Simulation summary

## Cd3Pb4S3Se4 in R3m, rhombohedral
r2SCAN results
volume: 25.3 Å³/atom

## Hg3Mg5S7Se in P3m1, trigonal
r2SCAN results
volume: 24.3 Å³/atom

## Pt7Pd in Fm-3m, cubic, biaxial ε_∥ = +0.75%, (001) plane
PET-MAD-S 1.6 (machine-learned potential) results
volume: 15.4 Å³/atom

## CsKLaBiSe4 in P2/m
AM05 results
volume: 33.4 Å³/atom

## Ti4MoCo in Cmmm, orthorhombic
PBEsol results
volume: 14.7 Å³/atom

## TiTa2VC4 in R3m, rhombohedral
PBEsol results
volume: 10.2 Å³/atom

## Ag2BiSbSe4 in Cmme, orthorhombic
r2SCAN results
volume: 24.4 Å³/atom

## ordered AlAs0.75Sb0.25 in R3m, rhombohedral
PBEsol results
volume: 24.4 Å³/atom

## Pd3CuSn2Sb6 in R-3, rhombohedral
MACE-MPA-0 (machine-learned potential) results
volume: 23.5 Å³/atom

## ReAu3Cu in C2/c, monoclinic
r2SCAN results
remark: doubtful
volume: 16.1 Å³/atom

## BiAsSe3 in P2_1/m, monoclinic
PET-MAD-S 1.6 (machine-learned potential) results
volume: 27.9 Å³/atom

## Ag2Sb2MnSe6 in C2, monoclinic, ordered C2 structure with 44% unlike-atom pairs
r2SCAN results
volume: 24.0 Å³/atom

## NbGeO4 in Cmmm, orthorhombic, biaxial ε_∥ = -2%, (001) plane
PET-OMAD-S (machine-learned potential) results
volume: 10.3 Å³/atom

## wurtzite indium monoantimonide
r2SCAN results
volume: 35.2 Å³/atom
lab value: InSb (F-43m): volume = 34.12 Å³/atom (diffraction)

## HfOI2 in R3m, rhombohedral
rev-vdW-DF2 results
volume: 23.7 Å³/atom

## K2AgAuSe2 in P-6m2
PBEsol results
volume: 26.7 Å³/atom

## Co3Ga2Al in P4/mmm, tetragonal
SevenNet-0 (machine-learned potential) results
volume: 11.9 Å³/atom

## Sn5SiGe6 in P3m1, trigonal, biaxial ε_∥ = -2%, (0001) plane
PBEsol results
volume: 26.5 Å³/atom

## delta-AuSn in P63/mmc
PBEsol results
volume: 22.5 Å³/atom
lab value: volume = 22.35 Å³/atom (diffraction)

## MgInFeCl6 in P312
MACE-MPA-0 (machine-learned potential) results
volume: 26.0 Å³/atom

## Ca3ScNSb2 in Immm, orthorhombic, uniaxial strain ∥ [010]: -0.5%
HSE06 results
volume: 24.2 Å³/atom

## PtTa2S4Se2 in C2/m, monoclinic
rev-vdW-DF2 results
volume: 20.2 Å³/atom

## ordered Mo0.5W0.5Al5 in P312, trigonal
r2SCAN results
volume: 15.1 Å³/atom

## In8Al2P8BiSb in Pm, monoclinic, biaxial ε_∥ = -1%, (010) plane
vdW-DF2 results
volume: 29.2 Å³/atom

## Eu3SnZnTe5 in R3m, at 0.5 GPa
PBEsol results
volume: 30.1 Å³/atom

## Ag4CuCl5 in R3m, rhombohedral, biaxial ε_∥ = +2.4%, (0001) plane
PBEsol results
volume: 23.9 Å³/atom

## rock-salt indium monophosphide, uniaxial strain ∥ [110]: +0.8%
HSE06 results
volume: 20.6 Å³/atom
lab value: unstrained InP (F-43m): volume = 25.41 Å³/atom (diffraction)

## cobalt cyanamide in P6_3/mmc, hexagonal
mBEEF results
volume: 9.0 Å³/atom

## Hf4ZrSe8Te2 in P3m1, trigonal, at p = 4 GPa
rev-vdW-DF2 results
volume: 23.6 Å³/atom

## B2 CoFe
EAM (force field) results
volume: 11.4 Å³/atom
lab value: volume = 11.66 Å³/atom (diffraction)

## LiBaCoH6 in F-43m, cubic
MACE-MPA-0 (machine-learned potential) results
volume: 11.7 Å³/atom

## Mn7Sn in Fm-3m
r2SCAN results
volume: 16.2 Å³/atom